Computed values

According to SCAN, ordered PbS0.25Se0.75 (space group Imma, orthorhombic) has a calculated bandgap of 0.44 eV. Measurements on unstrained GaAs (sphalerite, F-43m) find a band gap of 1.43 eV (at Γ). According to PBE+D3(BJ), ZB GaAs (ε_[111] = -1.5%, uniaxial) has a calculated bandgap of 0.36 eV. According to HSE06, SrAl2ZrO6 (space group R32) has a calculated bandgap of 5.01 eV. At the HSE06 level, alumotantite (AlTaO4) ((010) biaxial strain, ε∥ = +1.6%, ε⊥ = 0) shows a calculated bandgap of 4.87 eV. At the HSE03 level, GeSi3O8 (space group P2/m) (-2% biaxial strain in the (010) plane) shows a calculated bandgap of 6.00 eV. According to HSE06@PBE, ordered NaCl0.75Br0.25 (space group I4/mmm, tetragonal) has a calculated bandgap of 5.91 eV. In the lab, Mg2GeO4 (spinel, Fd-3m) shows an optical gap of 5.1 eV (film, spectroscopic ellipsometry). According to PBEsol, Mg2GeO4 (space group P-3m1, trigonal) (-0.5% (0001) biaxial strain) has a calculated bandgap of 3.29 eV. At the WC level, Ba2SnTiO6 (space group Fm-3m, cubic) (ε_[001] = -1%, uniaxial) shows a calculated bandgap of 2.82 eV. At the PBE+D3(BJ) level, NaBiO2 (space group P4mm) shows a calculated bandgap of 0.96 eV. According to PBEsol, HfVN2 (space group R-3m, rhombohedral) has a calculated bandgap of 0.00 eV. According to PBE, Al3P3N8 (space group P-6, hexagonal) (under 15 GPa) has a calculated bandgap of 0.60 eV. According to PBEsol, GdFe4Al8 (space group I4/mmm) (-0.8% biaxial strain in the (001) plane) has a calculated bandgap of 0.00 eV. In the lab, Si0.5Ge0.5 (alloy, amorphous) shows an optical gap of 1.43 eV (film, hydrogenated a-Si,Ge:H, about 50 at.% Ge, magnetron sputtered, Tauc plot). At the PBEsol level, SiGe (space group P21/m) shows a calculated bandgap of 0.40 eV. At the LDA level, YSc4N5 (space group Immm, orthorhombic) (-3% (100) biaxial strain) shows a calculated bandgap of 0.00 eV. According to PBEsol, a 2D sheet of ordered SnZr0.5Ti0.5S4 (remark: doubtful: the gap is so narrow that the bands may be crossed or inverted) has a calculated bandgap of 0.12 eV. At the PBE+D3(BJ) level, CuAlAsI (space group R3m, rhombohedral) (lattice fixed to that of CuAlAsBr) shows a calculated bandgap of 0.00 eV. According to PBEsol, PtPd2Ni5Si8 (space group Pm) has a calculated bandgap of 0.00 eV. Measurements on SiO2 (P42/mnm) find an optical gap of 8.75 eV (single crystal, 290 K, optical absorption threshold). At the WC level, stishovite (SiO2) (space group P42/mnm, tetragonal) shows a calculated bandgap of 5.37 eV. At the rev-vdW-DF2 level, MgGe2SnSe5 (space group P3m1, trigonal) shows a calculated bandgap of 0.00 eV. At the PBE level, HfPtNi2Si4 (space group Pm, monoclinic) shows a calculated bandgap of 0.00 eV. According to HSE06, ordered SnS1.75Se0.25 (space group R3m, rhombohedral) has a calculated bandgap of 1.72 eV. At the LDA level, Sr2FeOsO6 (space group I4/mmm, tetragonal) shows a calculated bandgap of 0.00 eV. At the HSE06@PBE level, AlCl2 (space group Pnna, orthorhombic) shows a calculated bandgap of 4.20 eV. According to r2SCAN, AuCuO (space group Cmme) has a calculated bandgap of 0.28 eV.